First-principles data

At the r2SCAN level, Zr₄GaSi in I422 shows a cell parameter a of 6.651 angstrom, a c of 5.392 angstrom, a density ρ of 6.443 g/cc and an average nearest-neighbor distance of 2.800 angstrom.

At the PBEsol level, K₂BaTa₂O₇ in I4/mmm (under 4 GPa) shows a volume per atom of 14.1 Å3/atom.

At the r2SCAN level, RbMgBi in P4/nmm (remark: doubtful) shows a directionally averaged hole effective mass (harmonic mean) of 0.445 mₑ.

At the r²SCAN+D3(BJ) level, Hf₃S₃Se₂Te in P3m1 (+2.25% isotropic strain within the (0001) plane) (remark: without LO-TO splitting) shows a top zone-centre optical mode of 304 cm-1.

According to r²SCAN+rVV10, 2H-WTe₂ (remark: doubtful) has a c-axis κ_lat at room temperature of 2.317 W/mK.

According to HSE12s, BaSrMnTeO₆ in F4̄3m (remark: not the ground state; doubtful: the cell and its end members may not have kept one structure) has a mixing energy relative to Ba₂MnTeO₆ and Sr₂MnTeO₆ in the Fm3̄m structure of 5.900 meV atom⁻¹.

At the PET-OMAD-S (machine-learned potential) level, In₅P₂As₂Sb in Cm shows a volume per atom of 28.2 Å3/atom.

According to PET-OMat-S (machine-learned potential), half-Heusler TaFeSb (+1.6% isotropic strain within the (111) plane) has a directionally averaged lattice thermal conductivity κL at room temperature of 20.69 W/mK, a phonon thermal conductivity perpendicular to the c-axis at room temperature of 20.49 W/mK, a c-axis κ_lat at room temperature of 21.09 W/mK and an isotropic average of the lattice thermal conductivity tensor at room temperature in the absence of isotopic disorder of 20.83 W/mK. Experimentally, unstrained TaFeSb (F-43m) has a thermal conductivity of 8.8 W/(m K) (polycrystal, 295 K, laser flash).

At the PBEsol level, In₂TaAsO₈ in Cmmm shows a directionally averaged hole effective mass (harmonic mean) of 1.887 mₑ, a G_Hill of 82.39 GPa, a polycrystalline Young's modulus (Hill) of 215.7 GPa, a Hill-averaged Poisson ratio of 0.309 and a longitudinal acoustic velocity (polycrystalline average) of 6.401 km/s.

According to r²SCAN+D3(BJ), CaZnAsCl in R3̄m has a formation energy per atom of -1.54 eV per atom.

At the HISS level, Ga₅PAs₄ in I4̄ shows a bulk modulus K of 83 GPa.

At the PBEsol+SOC level, ScPd5Si in P4/mmm (remark: doubtful: it includes the strain energy of another functional's geometry) shows a formation energy per atom of -0.84 eV per atom.

At the HSE06 level, HgZn₂CdTe₄ in Pm shows a cell parameter a of 6.353 angstrom, a unit-cell edge length b of 4.482 angstrom, a c of 8.993 angstrom, a density ρ of 6.187 g/cc, an average nearest-neighbor distance of 2.702 angstrom and a cell angle beta (conventional cell) of 90.03 °.

According to r2SCAN, Al₄NAs₃ in Amm2 (+0.5% isotropic strain within the (001) plane) has a cell parameter a of 3.802 angstrom, a unit-cell edge length b of 7.642 angstrom, a c of 10.60 angstrom, a density ρ of 3.737 g/cc, an average nearest-neighbor distance of 2.191 angstrom and a min. N–1NN distance of 1.973 angstrom.

At the PET-OMAD-S (machine-learned potential) level, AlInNb2O8 in Cm shows a G_Hill of 52.04 GPa, a polycrystalline Young's modulus (Hill) of 141.3 GPa, a highest Gamma-point phonon wavenumber of the calculated cell of 916.2 cm-1, a mixing energy relative to AlNbO₄ and InNbO₄ in the C2/m structure of 44.93 meV atom⁻¹, a Hill-averaged Poisson ratio of 0.358 and a longitudinal acoustic velocity (polycrystalline average) of 6.979 km/s.

According to r²SCAN+D3(BJ), andalusite (Al₂SiO₅) has a mean electronic dielectric constant ε∞ of 2.662 and a static refractive index n(0) averaged over directions of 1.631. In experiments on it, the refractive index is 1.638 (andalusite, at 589 nm, mean refractive index).

At the PBEsol on HSE06 bands + spin-orbit coupling level, B₂PAs in P4̄m2 (remark: doubtful) shows an electron mobility (directional average, 300 K) of 868.9 cm²/Vs, a basal-plane electron mobility at room temperature of 801.3 cm²/Vs, an electron mobility μe in the c direction at room temperature of 1004 cm²/Vs, a one-third of the trace of the hole mobility tensor at room temperature of 2406 cm²/Vs, a μh in the basal plane at room temperature of 2308 cm²/Vs and a hole drift mobility μp (∥ c, T = 300 K) of 2601 cm²/Vs.

At the SevenNet-0 (machine-learned potential) level, Zr3Ti3CuSe2 in P-62m shows a formation energy per atom of -0.62 eV per atom.

At the mBEEF level, Mg₂Cd₂Sn₂Se₅S in Cm (remark: doubtful) shows an electron effective mass m* of 0.25 mₑ.

According to mBJ+SOC, NaLi₂As in R3m has a calculated bandgap energy of 1.38 eV.

At the BLYP level, Zr₄WCr in P4/mmm shows a magnetic moment of 0.25 μ_B/atom.

According to LDA, Ti₅Ru₃ in P4/mmm has a formation energy per atom of -0.60 eV per atom.

According to HSE06+BSE, SiO₂ in P6₃22 (+2.4% [0001] uniaxial strain, lateral dimensions fixed) has a binding energy of the first direct exciton of 1.354 eV and a refractive index at λ = 589 nm from the Bethe–Salpeter equation of 1.504. As measured, unstrained SiO2 (amorphous) has a refractive index of 1.46 (glass). As measured, unstrained SiO2 (α-quartz, P3121) has an exciton binding energy of 0.6 eV (single crystal, approximate, absorption edge minus first exciton peak).

At the r²SCAN+SOC level, LaLiBi₂ in P4/nmm (remark: doubtful) shows a mean density of states in a window of roughly ±0.2 eV centred on EF of 0.231 states/eV per atom.

At the r2SCAN level, Ni₃Ge in P6₃/mmc (uniaxial [11̄00] strain of -2.4%) shows a mean density of states in a window of roughly ±0.2 eV centred on EF of 0.688 states/eV per atom, an E_strain of 5.171 meV atom⁻¹ and a uniaxial stress (+ tensile, − compressive) of -6.188 GPa.

According to HSE06, karrooite (MgTi₂O₅) has a volume per atom of 11.3 Å3/atom. Experiment gives it a volume of 11.37 Å³/atom (diffraction).

According to HSE06, Bi₂SiO₅ in Cmc2₁ (-1% isotropic strain within the (100) plane) has a calculated minimum direct band gap of 4.146 eV.

According to PBEsol, Ca₂Rh₃In in R3̄m has a volume per atom of 18.7 Å3/atom.

According to r2SCAN, Mg₂Ge₂PBi₃ in C2 (shear strain of +6.75% between the [001] and [010] directions) has a minimum optical phonon frequency ω_min at the Γ point (imaginary modes negative) of 28.49 cm-1.

According to PBEsol, Mg2SiSn in I4/mmm has a mean density of states in a window of roughly ±0.2 eV centred on EF of 0.360 states/eV per atom, an average Fermi velocity of 11.17 10⁵ m/s, a G_Hill of 10.14 GPa, a polycrystalline Young's modulus (Hill) of 28.73 GPa, a second-order elastic constant C11 of 63.33 GPa and a second-order elastic constant C12 of 60.16 GPa.

At the TM level, MgCdGe₂Bi₄ in I4̄ (remark: doubtful: it includes the strain energy of another functional's geometry) shows a formation energy per atom of 0.21 eV per atom.

At the LDA level, SnO in Pmn2₁ (+2% isotropic strain within the (001) plane) (remark: doubtful: it relaxed to a cell whose proportions differ from the given one's by over 8%; without LO-TO splitting) shows a top zone-centre optical mode of 480 cm-1.